orthorhombic MoB; vdW-DF3-opt2; average volume per atom 10 Å^3/atom [measured: MoB (I41/amd): volume = 10.23 Å³/atom (diffraction)]